{"compound": "Heusler SnCo2Ti", "space_group": "Fm-3m, no. 225", "method": "MACE-MPA-0 (machine-learned potential)", "V/N [Å³ per atom]": 13.9, "measured": "volume 13.96 Å³/atom (diffraction)"}
{"compound": "Al5P3As2", "space_group": "Cm, no. 8", "method": "LDA", "V/N [Å³ per atom]": 20.9}
{"compound": "HgCd2Mg2Te5", "space_group": "R3m, no. 160", "method": "PET-MAD-S 1.6 (machine-learned potential)", "V/N [Å³ per atom]": 34.7}
{"compound": "AuRb4ICl2", "space_group": "P2/m, no. 10", "method": "rev-vdW-DF2", "V/N [Å³ per atom]": 41.1}
{"compound": "Hf2BiNaO6", "space_group": "Imm2, no. 44", "method": "MACE-MPA-0 (machine-learned potential)", "V/N [Å³ per atom]": 13.5}
{"compound": "hcp Cd", "method": "LDA", "remark": "doubtful: it relaxed to a cell whose proportions differ from the given one's by over 8%", "V/N [Å³ per atom]": 19.9, "measured": "volume 21.59 Å³/atom (diffraction)"}
{"compound": "IrCsO2", "space_group": "P-3m1, no. 164", "method": "r2SCAN", "V/N [Å³ per atom]": 15.6}
{"compound": "AgSrI6", "space_group": "P-1, no. 2", "method": "PBEsol", "V/N [Å³ per atom]": 42.6}
{"compound": "CsCl2", "space_group": "I4/mmm", "system": "-1.5% uniaxial strain along [100]", "method": "PBEsol", "V/N [Å³ per atom]": 37.4}
{"compound": "Cu2ZrTe3", "space_group": "C2/m", "system": "at 4 GPa", "method": "HSEsol", "V/N [Å³ per atom]": 22.8}
{"compound": "Bi2Te3", "space_group": "Pnma, no. 62", "method": "PET-OMAD-S+D3(BJ) (machine-learned potential)", "V/N [Å³ per atom]": 30.8, "measured": "Bi2Te3 (R-3m): volume 33.87 Å³/atom (diffraction)"}
{"compound": "SrAgI2Br", "space_group": "C2", "method": "PBEsol+D3(BJ)", "V/N [Å³ per atom]": 32.9}